According to r2SCAN+D4, LuOI in P4/nmm (remark: doubtful: it includes the strain energy of another functional's geometry) has an enthalpy of formation of -3.08 eV per atom.

According to MACE-MPA-0 (machine-learned potential), KTaO3 in R-3, #148 has an enthalpy of formation of -2.80 eV per atom. Experiment gives KTaO3 (perovskite, Pm-3m) a formation enthalpy of -1408 kJ/mol (powder, calorimetry).

According to rVV10, Ba2Mg3Ag in R-3m, #166 (remark: doubtful: it includes the strain energy of another functional's geometry) has an enthalpy of formation of -0.13 eV per atom.

At the LDA level, MgNbVO2F8 in Cm, #8 shows an enthalpy of formation of -3.14 eV per atom.

According to HSE06, GaIn3BAs5 in Cm, #8 has an enthalpy of formation of -0.19 eV per atom.

At the mBEEF level, Ge8SiC in Imm2, #44 (remark: doubtful: it includes the strain energy of another functional's geometry) shows an enthalpy of formation of 0.27 eV per atom.

According to HSE06, half-Heusler CuMgBi in F-43m, #216 has an enthalpy of formation of -0.21 eV per atom.

According to LDA, ZnAl2GeN4 in Pm, #6 has an enthalpy of formation of -1.13 eV per atom.

At the HSE06+D3(BJ) level, P2SSe2 in C2/m shows an enthalpy of formation of -0.04 eV per atom.

At the AM05 level, Nb3B2 in P4/mbm (remark: doubtful: it includes the strain energy of another functional's geometry) shows an enthalpy of formation of -0.72 eV per atom.

According to PBEsol, SrCu2GeS2Se2 in C2 has an enthalpy of formation of -0.74 eV per atom.

At the PBEsol+D3 level, Cu2CdSiSe4 in I-42m, #121 (remark: doubtful: it includes the strain energy of another functional's geometry) shows an enthalpy of formation of -0.35 eV per atom.

According to rVV10, V3Se2 in I4/mmm has an enthalpy of formation of -0.46 eV per atom.

At the r2SCAN level, Sr2Zn2BiSbF2 in P4mm, #99 shows an enthalpy of formation of -1.92 eV per atom.

According to PET-OMAD-S (machine-learned potential), NaLiH2S2 in C2, #5 has an enthalpy of formation of -0.74 eV per atom.

At the rMS-RPBEl level, Cs2PoBr2Cl4 in I4/mmm, #139 shows an enthalpy of formation of -1.30 eV per atom.